First-principles data

We ran SevenNet-0 (machine-learned potential) on hafnium titanate (space group I4̄m2) (20 GPa) (remark: without LO-TO splitting) and found that its highest Γ-point phonon frequency is 721 cm-1.

We ran PET-MAD-S 1.6+D3(BJ) (machine-learned potential) on α-mercuric sulfide (-1.5% biaxial strain parallel to (101̄0)) (remark: without LO-TO splitting) and found that its highest Γ-point phonon frequency is 339 cm-1. As measured, unstrained HgS (P3121) has a highest zone-centre phonon of 342 cm⁻¹ (Raman and infrared spectroscopy).

We ran SevenNet-l3i5 (machine-learned potential) on RbLaTi₂O₆ (rubidium lanthanum titanium oxide) (space group P4/mmm) (remark: without LO-TO splitting) and found that its highest Γ-point phonon frequency is 690 cm-1.

We ran PBE+D3(BJ) on In₄Se₃S (space group P3m1) (remark: without LO-TO splitting) and found that its highest Γ-point phonon frequency is 259 cm-1.

We ran vdW-DF2 on BaAlGe (barium aluminum germanide) (space group P6̄m2) (remark: without LO-TO splitting) and found that its highest Γ-point phonon frequency is 301 cm-1.

We ran SevenNet-l3i5 (machine-learned potential) on intermetallic NiAuIn (space group P3m1) (remark: without LO-TO splitting) and found that its highest Γ-point phonon frequency is 236 cm-1.

When BaSr2Nb3O9 (space group P-3m1) is calculated with SevenNet-0 (machine-learned potential) (remark: without LO-TO splitting), the highest Γ-point phonon frequency is 653 cm-1.

When CaGa₂As₂ (calcium gallium arsenide) (space group R3̄m) is calculated with PET-OMAD-S (machine-learned potential) (remark: without LO-TO splitting), the highest Γ-point phonon frequency is 272 cm-1.

When Hf3Fe6Sn2C (space group P-3m1) is calculated with SevenNet-l3i5 (machine-learned potential) (remark: without LO-TO splitting), the highest Γ-point phonon frequency is 886 cm-1.

We ran SevenNet-0 (machine-learned potential) on Ba₂OTe (space group P3m1) (remark: without LO-TO splitting) and found that its highest Γ-point phonon frequency is 279 cm-1.

When half-Heusler NiHfSi (uniaxial strain ∥ [001]: +2.25%, transverse dimensions constant) is calculated with RPBE (remark: without LO-TO splitting), the highest Γ-point phonon frequency is 289 cm-1.

When MgZnCl₄ (magnesium zinc chloride) (space group P2/m) is calculated with PBE+D3(BJ) (remark: without LO-TO splitting), the highest Γ-point phonon frequency is 330 cm-1.